Computed values

According to r2SCAN, L10 CuAu (P4/mmm) has a volume of 14.8 Å³/atom. When it is measured, the volume is 14.39 Å³/atom (diffraction). At the r2SCAN level, Co5Pd3 (R3m) (at 2.5 GPa) shows a volume of 12.4 Å³/atom. According to TM, ordered Cd$_{0.25}$Hg$_{0.75}$S (P$\bar{4}$3m) (under biaxial strain of +3% in the (110) plane) has a volume of 26.3 Å³/atom. At the GAM level, Ir$_{4}$MnGe$_{6}$ (I$\bar{4}$2m) (remark: not the ground state) shows a volume of 17.9 Å³/atom. At the PBEsol level, CdTiO3 (Pmc21) shows a volume of 11.0 Å³/atom. Measurements on CdTiO3 (Pna21) find a volume of 11.03 Å³/atom (diffraction). At the HSEsol level, Pd$_{2}$BaSi$_{2}$ (P4/nmm) shows a volume of 19.8 Å³/atom. At the SG4 level, GaZn$_{8}$Ti$_{10}$Ge (I4/mmm) shows a volume of 14.9 Å³/atom. According to r2SCAN, Ta$_{5}$ZrB$_{6}$ (C2/m) (under biaxial strain of +1% in the (001) plane) has a volume of 12.6 Å³/atom.